We ran DFT-PBE on ordered Ta$_{0.5}$Nb$_{0.5}$O$_2$ in P2$_1$/c, monoclinic (under uniaxial strain of +1.5% in the [100] direction) and found that its calculated band gap is 0.00 eV.

We ran DFT-PBE on thallium antimony telluride in R$\bar{3}$m, rhombohedral and found that its cell parameter a is 4.498 Å, its c lattice constant is 23.83 Å, its ρ is 6.937 g/cm³ and its average nearest-neighbor distance is 3.195 Å. As measured, it has a = 4.425, c = 23.303 Å (diffraction) and a density of 7.34 g/cm³ (X-ray density).

We ran DFT-PBEsol on CoNiCu in Imm2, orthorhombic and found that its ΔH$_f$ is 0.09 eV atom⁻¹.

When ScMoGa2 in Pmm2 is calculated with DFT-PBEsol, the ΔH$_f$ is -0.20 eV atom⁻¹.

When TiCrO3 in R3c is calculated with DFT (LDA), the magnetic moment per atom is 0.40 Bohr magnetons per atom.

When SnZnTeSe in R3m is calculated with DFT-PBE (remark: doubtful: the gap is so narrow that the bands may be inverted), the hole conductivity effective mass (directional harmonic mean) is 0.280 mₑ.

We ran DFT-PBEsol on Co$_3$Ag in I4/mmm, tetragonal (spin-unpolarized) and found that its mean density of states in a window of roughly ±0.4 eV centred on E$_F$ is 2.443 states/eV per atom.

We ran DFT-PBE on HfTi$_2$VS$_8$ in Pmmm, orthorhombic and found that its ρ is 3.968 g/cm³, its average nearest-neighbor distance is 2.397 Å, its cell parameter a is 3.462 Å, its unit-cell parameter b is 8.363 Å, its c lattice constant is 8.408 Å and its mean distance between the sulfur site and the 3 closest atoms is 2.443 Å.